rutile-type PdF2: calculated and measured properties

Volume. Calculations give 14.15 Å³/atom with DFT-PBE, 14.37 Å³/atom with PET-OMat-S (machine-learned potential), 14.21 Å³/atom with DFT-HSE06 and 14.2 Å³/atom with PBE0. Experiment gives 13.87 Å³/atom (diffraction).

Density. Calculations give 5.649 g/cm³ with DFT-PBE, 5.62 g/cm³ with DFT-HSE06 and 5.63 g/cm³ with PBE0. In the lab it is 5.76 g/cm³ (tetragonal, 298 K) and 5.8 g/cm³ (tetragonal).